Simulation summary

Within DFT-PBE, ZrTi2MoN4 (space group R3m) (at 1.5 GPa) is found to have a mean atomic volume of 10.3 Å³/atom.
Within DFT-PBEsol, trigonal HfNbP2 (space group P-3m1) (P-3m1 site ordering, fraction of unlike pairs = 10%) is found to have a mean atomic volume of 16.7 Å³/atom.
monoclinic TaNbSe3 (space group P2_1/m) (uniaxially strained by -1.5% along [010]) was studied in PET-OMAD-S (machine-learned potential), where its mean atomic volume equals 19.4 Å³/atom.
Within DFT-PBE, monoclinic Na6Sn2S7 (space group C2/c) is found to have a mean atomic volume of 25.7 Å³/atom. As measured, it has a volume of 24.72 Å³/atom (diffraction).
tetragonal RuRh2Co2 (space group I4/mmm) was studied in DFT-PBEsol, where its mean atomic volume equals 12.3 Å³/atom.
rhombohedral Co2CrFe3O8 (space group R-3m) was studied in MACE-MPA-0 (machine-learned potential), where its mean atomic volume equals 11.2 Å³/atom.
Within DFT-PBE, monoclinic IrNi7Ge2Si6 (space group Pm) (+2% equibiaxial strain in (001)) is found to have a mean atomic volume of 13.2 Å³/atom.
InS (space group Fm-3m) was studied in DFT-PBE, where its mean atomic volume equals 23.0 Å³/atom. In experiments on InS (Pnnm), the volume is 23.29 Å³/atom (diffraction).
Within DFT-PBE, ScBiO3 (space group I4/mcm) is found to have a mean atomic volume of 15.6 Å³/atom. As measured, ScBiO3 (C2) has a volume of 13.73 Å³/atom (diffraction).
Within PET-OMAD-S (machine-learned potential), CsK4 (space group C2/m) is found to have a mean atomic volume of 76.8 Å³/atom.
B2 HfCo (space group Pm-3m) was studied in DFT-PBEsol (remark: not the ground state), where its mean atomic volume equals 15.0 Å³/atom. Experiment gives it a volume of 15.84 Å³/atom (diffraction).
Within PET-MAD-S 1.6 (machine-learned potential), orthorhombic ordered In0.5Al0.5P0.5Sb0.5 (space group Pmm2) is found to have a mean atomic volume of 27.2 Å³/atom.
trigonal diantimony trioxide (Sb2O3) (space group P-3m1) was studied in PW91, where its mean atomic volume equals 14.8 Å³/atom. Measurements on Sb2O3 (Fd-3m) find a volume of 17.17 Å³/atom (diffraction).
Within PET-MAD-S 1.6 (machine-learned potential), rhombohedral HfZr2WI12 (space group R-3m) is found to have a mean atomic volume of 45.7 Å³/atom.
orthorhombic AlB5P6 (space group Amm2) (at p = 1.5 GPa) was studied in rev-vdW-DF2, where its mean atomic volume equals 16.2 Å³/atom.
Within SevenNet-0 (machine-learned potential), monoclinic CrAlB3 (space group Cm) is found to have a mean atomic volume of 9.0 Å³/atom.
β-brass (CuZn) was studied in DFT-PBE, where its mean atomic volume equals 13.0 Å³/atom. In the lab, it shows a volume of 12.77 Å³/atom (diffraction).
cubic nickel monoxide (NiO) (space group Fm-3m) (at p = 10 GPa) was studied in MACE-MPA-0 (machine-learned potential), where its mean atomic volume equals 9.1 Å³/atom. In experiments on NiO (Fm-3m) at ambient pressure, the volume is 9.11 Å³/atom (diffraction).
CdZnS2 (space group P3m1) was studied in PET-OMat-S (machine-learned potential), where its mean atomic volume equals 23.1 Å³/atom.
Within DFT-PBEsol, tetragonal Ti3Ga (space group I4/mmm) is found to have a mean atomic volume of 15.8 Å³/atom. As measured, Ti3Ga (P63/mmc) has a volume of 16.54 Å³/atom (diffraction).
hexagonal Al3V3N8 (space group P-6) (uniaxially strained by +1.6% along [1-100]) was studied in MACE-MPA-0 (machine-learned potential), where its mean atomic volume equals 12.9 Å³/atom.
Within PET-MAD-S 1.6 (machine-learned potential), tetragonal Ba4PbTi5O15 (space group P4/mmm) (+1.5% equibiaxial strain in (001)) is found to have a mean atomic volume of 12.9 Å³/atom.
In2AlNSb2 (space group I-4m2) was studied in DFT (LDA), where its mean atomic volume equals 24.8 Å³/atom.
W4CoNi (space group R-3m) was studied in EAM (force field) (remark: doubtful: it relaxed to a cell whose proportions differ from the given one's by over 8%), where its mean atomic volume equals 17.0 Å³/atom.
Al2AsSb (space group P3m1) was studied in DFT-PBEsol, where its mean atomic volume equals 26.2 Å³/atom.
trigonal Cd4Hg2SSe5 (space group P3m1) (uniaxially strained by -0.5% along [0001]) was studied in DFT-r2SCAN, where its mean atomic volume equals 28.5 Å³/atom.
cubic HfNb (space group Pm-3m) was studied in PET-OMat-S (machine-learned potential), where its mean atomic volume equals 20.0 Å³/atom.
CoNi3Si4 (space group Pm) (+3% biaxial strain in the (010) plane) was studied in CHGNet 0.3.0 (machine-learned potential) (remark: doubtful: it relaxed to a cell whose proportions differ from the given one's by over 8%), where its mean atomic volume equals 12.1 Å³/atom.
Within DFT-PBEsol, rhombohedral Ag3Au3Sb2 (space group R3m) (at p = 16 GPa) is found to have a mean atomic volume of 17.0 Å³/atom.
Within DFT-PBE, MoN (space group F-43m) is found to have a mean atomic volume of 12.6 Å³/atom. When MoN (P63mc) is measured, the volume is 10.01 Å³/atom (diffraction).
hexagonal TaSnS2 (space group P6_3/mmc) was studied in DFT-PBE, where its mean atomic volume equals 21.4 Å³/atom. Measurements on TaSnS2 (P63/mmc) find a volume of 20.49 Å³/atom (diffraction).
triclinic ordered Sn0.25Si0.25Ge0.5O2 (space group P-1) was studied in rigid-ion Morse (force field), where its mean atomic volume equals 9.7 Å³/atom.